First-principles data

Formula & Symmetry & Case & Method & Remark & Result & measured \\
\hline
monoclinic In6N5P & Cm, no. 8 & lead replacing indium (Pb_In) (site 4 of 6), 1-in-18 replacement & PBE+D3(BJ) & - & calculated occupied-unoccupied gap 0.000 eV & - \\
cubic Ti2Ni & Fm-3m, no. 225 & neutral antisite nickel on the titanium sublattice (Ni_Ti), simulation box of 24 atoms & AM05 & - & electronic density of states near the Fermi level (within about 0.4 eV) 1.454 states/eV per atom & - \\
rhombohedral Sc2CSe & R3m, no. 160 & - & PBE & - & atomic volume 21 Å3/atom & - \\
molybdomenite (PbSeO3) & - & atomically thin sheet, 2 layers thick & rVV10 & - & hole eff. mass (directional harmonic avg.) 3.375 m₀ & - \\
hexagonal InTe & P-6m2, no. 187 & - & MACE-MPA-0+D3(BJ) (machine-learned potential) & - & atomic volume 35 Å3/atom & InTe (Fm-3m): volume 29.22 Å³/atom (diffraction) \\
trigonal GaIn2As3 & P3m1, no. 156 & - & LDA & doubtful: it includes the strain energy of another functional's geometry & formation energy -0.2 eV atom⁻¹ & - \\
(111) vacancy-ordered double perovskite SnRb2Br6 surface & - & thickness t = 12.3 Å & PBEsol & - & surface energy γ 0.1 J m⁻² & - \\
TiPtSi2 & Pmn21 & (100) surface, 4.0 Å film & PBEsol & - & E_vac − EF 4.6 eV & - \\